Calculated properties

We ran hybrid DFT (HSE06) on Ba3In2O6 (I4/mmm) (+1.5% shear strain between [110] and [001]) and found that its computed minimum vertical band gap is 2.892 eV, its strain energy is 0.506 meV/atom and its stress in shear is 0.625 GPa.
When ZnPb3Se2Te2 (R-3m) is calculated with GFN1-xTB (tight binding), the atomic volume is 27 Å³ per atom.
We ran B1WC on Cd6Te5Se (P31m) (remark: doubtful: it includes the strain energy of another functional's geometry) and found that its alloy formation enthalpy from the P63mc parent compounds CdSe and CdTe is 4.578 meV/atom.
We ran DFT-PBEsol on CuNiLa2C (P4/mmm) and found that its C33 is 242.4 GPa, its C44 is 23.02 GPa, its ħω_p (directional average) is 4.258 eV, its free-carrier plasma energy in the ab plane is 3.557 eV, its intraband plasma energy for polarisation parallel to the c axis is 5.393 eV and its direction-averaged ρλ is 11.40 10⁻¹⁶ Ω m².
When SnAg4Pd (C2/m) is calculated with DFT-PBEsol, the E_form is -0.1 eV/atom.
When Sn3Pb7 (C2/m) ((001)-plane biaxial strain: -1%) is calculated with DFT-PBEsol, the maximum first-shell bond length around lead is 3.529 Å and the strain perpendicular to the (001) plane is 1.155 %.
When ZnSrAsI (R-3m) is calculated with DFT (LDA) (remark: doubtful: it includes the strain energy of another functional's geometry), the E_form is -1.1 eV/atom.
In experiments on AlAgO2 (Pna21), the volume is 12.73 Å³/atom (diffraction). When beta-AlAgO2 is calculated with mBEEF, the atomic volume is 13 Å³ per atom.
We ran DFT (LDA) on GaPt2Y3 (P4/mmm) and found that its E_form is -1.0 eV/atom.
When TlCuTe2 (I-42d) is calculated with PET-MAD-S 1.6 (machine-learned potential), the bulk modulus B is 45 GPa.
When SrLaAg2Si2 (P-3m1) is calculated with r²SCAN+SOC, the E_form is -0.5 eV/atom.
When Zn2CuZr3 (P4/mmm) is calculated with hybrid DFT (HSE06), the computed band gap is 0.0 eV.
We ran PBEsol+DMFT on NbMg2O3 (C2/m) and found that its maximum dynamically screened moment of a d shell in the paramagnetic state is 0.084 Bohr magnetons, its largest instantaneous d-shell moment m_inst is 1.534 Bohr magnetons and its effective mass enhancement is 1.146.
In experiments on RbAu3Se2 (P-3m1), the volume is 28.17 Å³/atom (diffraction). We ran DFT-PBEsol on RbAu3Se2 (P-3m1) and found that its atomic volume is 28 Å³ per atom.
When MoVSi2C4 (P3m1) is calculated with hybrid DFT (HSE06) (remark: without LO-TO splitting), the highest optical phonon frequency at Γ is 847 1/cm.
We ran DFT-PBEsol on AlGaMn (P4_2/mmc) and found that its atomic volume is 15 Å³ per atom.